DFT results

C7H8Cl2O4 (C2, No. 5), at 4 GPa by HSE06+D3 → volume 9.3 Å³ per atom [experiment: C7H8Cl2O4 (C2) at ambient pressure: volume 11.42 Å³/atom (100 K, diffraction)]
Sr2Ir (Fm-3m, No. 225) by HSE12s+SOC → volume 31.7 Å³ per atom
LiHTe (Pmc2_1, No. 26), +2.25% biaxial strain in the (100) plane by MACE-MPA-0 (machine-learned potential) → volume 23.8 Å³ per atom
NpSi3 (P4/mmm), +2.4% biaxial strain in the (001) plane by OFR2 → volume 16.4 Å³ per atom
Na2LiMnH6 (P-3m1, No. 164) by PBEsol → volume 11.1 Å³ per atom
AuSbO2 (R-3m, No. 166) by AM05 → volume 17.5 Å³ per atom
Pt2Al3 (P63/mmc), at 6 GPa by r2SCAN → volume 16.3 Å³ per atom
Pd5Cu3 (P4/mmm, No. 123) by EAM (force field) → volume 13.8 Å³ per atom
ScNiBi2 (P4/nmm, No. 129), at 2 GPa by r2SCAN → volume 21.8 Å³ per atom
BeZn2SSe2 (Imm2, No. 44) by PET-OMAD-S (machine-learned potential) → volume 19.4 Å³ per atom
U2Cu4P5 (I4/mmm, No. 139) by PET-OMat-S (machine-learned potential) → volume 15.7 Å³ per atom
CsKInBi (R3m, No. 160) by LAK → volume 47.4 Å³ per atom
Mn2AgSnS4 (I-4) by r2SCAN → volume 23.5 Å³ per atom
TaNiGa (F-43m, No. 216) by vdW-DF3-opt1 → volume 15.3 Å³ per atom
Pt3Se (Cmcm, No. 63), at 8 GPa by PBEsol → volume 15.5 Å³ per atom
Pt2Ge2TeSe (P2_1, No. 4), -2% uniaxial strain along [010] by PET-OMAD-S (machine-learned potential) → volume 19.2 Å³ per atom
Au5ScS4 (P-1, No. 2) by PBEsol → volume 20.4 Å³ per atom
BaAlSiF (P4/nmm, No. 129) by SCAN+rVV10 → volume 21.5 Å³ per atom
beta-PtAl by PET-MAD-S 1.6 (machine-learned potential) → volume 14.5 Å³ per atom
CaGa4O7 (C2/c, No. 15) by MACE-MPA-0 (machine-learned potential) → volume 14.1 Å³ per atom [experiment: volume 13.36 Å³/atom (diffraction)]
Sr4AuZn3 (Pmm2, No. 25), -1% biaxial strain in the (001) plane by PET-MAD-S 1.6 (machine-learned potential) → volume 30.6 Å³ per atom
MgAu2GeSe4 (I-42m, No. 121) by N12 → volume 25.3 Å³ per atom
MgZrCo2 (Fm-3m, No. 225), +4.5% biaxial strain in the (110) plane by r2SCAN → volume 15.2 Å³ per atom
Sn3SeTe2 (P-3m1, No. 164), -0.5% uniaxial strain along [0001] by r2SCAN → volume 30.5 Å³ per atom
InRhF6 (R-3, No. 148) by PBEsol → volume 13.2 Å³ per atom
YSc2GaN4 (Cm) by PET-OMat-S (machine-learned potential) → volume 12.1 Å³ per atom
Mn5C2 (C2/c, No. 15) by r2SCAN → volume 8.8 Å³ per atom [experiment: volume 9.66 Å³/atom (298 K, diffraction)]
Ba2ScBiN6 (P4/mmm, No. 123) by CHGNet 0.3.0 (machine-learned potential) → volume 16.6 Å³ per atom
Na2TeO4 (I4/mmm) by PBEsol → volume 13.1 Å³ per atom [experiment: Na2TeO4 (Pbcn): volume 13.22 Å³/atom (diffraction)]
Rn (Im-3m, No. 229), at 3 GPa by r2SCAN+D3(BJ) → volume 48.9 Å³ per atom
MgCd3Zr4Bi4 (Amm2, No. 38) by PBEsol → volume 24.3 Å³ per atom
Ge2S3H2 (R-3), at 6 GPa by MACE-MPA-0+D3(BJ) (machine-learned potential) → volume 16.1 Å³ per atom